- orthorhombic VScYO4 (Pnma): r2SCAN+U cell volume per atom 11 Å³ per atom
- monoclinic NiBi2S5 (C2/m): r2SCAN+rVV10 formation enthalpy -0.3 eV atom⁻¹
- orthorhombic NiCo2 (Pnma): PBEsol formation enthalpy 0.0 eV atom⁻¹
- triclinic Ir2SiO7 (P1): r2SCAN+rVV10 formation enthalpy -1.4 eV atom⁻¹
- NaMnAs (P4/nmm), couplings: orders-hse06, transition: Néel, kelvin: 300: UppASD on a fit to orders in HSE06 f_max of the magnon dispersion at 300 K 31.5 THz, linewidth of the highest-frequency magnons at 300 K 2.3 THz, AFM transition temperature T_N (as used in spin dynamics) 498 K
- hexagonal In2FeMnO6 (P-6m2): r2SCAN+U magnetic moment 0.0 μ_B/atom
- Mn3GaSiTe6 (P31c): r2SCAN formation enthalpy -0.4 eV atom⁻¹
- tetragonal IrMn2 (I4_1/amd): r2SCAN compression modulus 161 GPa
- orthorhombic WTiB2 (Pmc2_1): r2SCAN volumetric mass density 10.25 g/cm^3, E_compound − E_competing phases 17 meV per atom, atomization energy per atom 7.08 eV atom⁻¹, density of states at the Fermi level 0.16 per eV per atom
- InGe2 (I41/amd): r2SCAN cell volume per atom 27 Å³ per atom
- CoMn4FeN4 (Cmmm), (001) surface: r2SCAN surface formation energy 0.9 J/m²
- monoclinic RhCu2SrN3 (Pm): r2SCAN (remark: the magnetic order is undecided) magnetic moment 0.0 μ_B/atom
- tetragonal Pd7Fe (I4/mmm): r2SCAN compression modulus 185 GPa
- Fe2RuPd (Fm-3m): r2SCAN modulus of elasticity in shear 70 GPa, E 188 GPa
- BaPbGe (P2/m): r2SCAN+rVV10 magnetic moment 0.0 μ_B/atom
- monoclinic RuNb2Te6 (C2/m): r2SCAN+rVV10 magnetic moment 0.0 μ_B/atom
- tetragonal InZnPt2 (I4/mmm): r2SCAN+rVV10 volumetric mass density 15.10 g/cm^3, E_compound − E_competing phases 66 meV per atom, atomization energy per atom 4.69 eV atom⁻¹, density of states at the Fermi level 0.22 per eV per atom
- rhombohedral Ta4TiGa4Sr7O24 (R3): r2SCAN volumetric mass density 6.90 g/cm^3, E_compound − E_competing phases 45 meV per atom, atomization energy per atom 6.19 eV atom⁻¹
- LiCrB2O5(OH) (C2): r2SCAN+U maximum on-site magnetic moment 2.33 μ_B, net magnetization 0.28 T, min(E_non-FM) − EFM 6 meV per magnetic atom
- monoclinic GeTcS3 (P2_1/c): HSE06 calculated band gap 0.6 eV
- tetragonal TaOsMg2K4O6F6 (I4/mmm): r2SCAN+U+rVV10 calculated band gap 1.1 eV
- cubic Sn2Hg3Cs2 (P-43m): r2SCAN magnetic moment 0.0 μ_B/atom
- monoclinic RuLi5O4 (C2/m): r2SCAN modulus of elasticity in shear 50 GPa, E 126 GPa
- Ga2CrO5 (P2/m): r2SCAN+U+rVV10 (remark: the magnetic order is undecided) maximum on-site magnetic moment 1.96 μ_B, net magnetization 0.28 T, abs((N_↑ − N_↓)/(N_↑ + N_↓)) at EF 100 %, min(E_non-FM) − EFM 0.0 meV per magnetic atom
- triclinic TaAuSbS5 (P-1): r2SCAN+rVV10 E_compound − E_competing phases 60 meV per atom
- rhombohedral B3AsO6 (R3): r2SCAN+rVV10 volumetric mass density 3.04 g/cm^3, E_compound − E_competing phases 20 meV per atom, atomization energy per atom 6.15 eV atom⁻¹
- monoclinic Rb3KB4F16 (Pm): r2SCAN cell volume per atom 15 Å³ per atom
- monoclinic Ni5TiGe (Cm): r2SCAN cell volume per atom 11 Å³ per atom
- trigonal AgSbTe2 (P-3m1): r2SCAN+rVV10 cell volume per atom 30 Å³ per atom; vs experiment: AgSbTe2 (P4/mmm): volume 27.91 Å³/atom (293 K, diffraction)
- Sc2Ge5 (Imma): r2SCAN cell volume per atom 21 Å³ per atom
- cubic Mn4TaTi (F-43m): r2SCAN compression modulus 130 GPa
- GdTaN2 (P63/mmc): r2SCAN formation enthalpy -1.5 eV atom⁻¹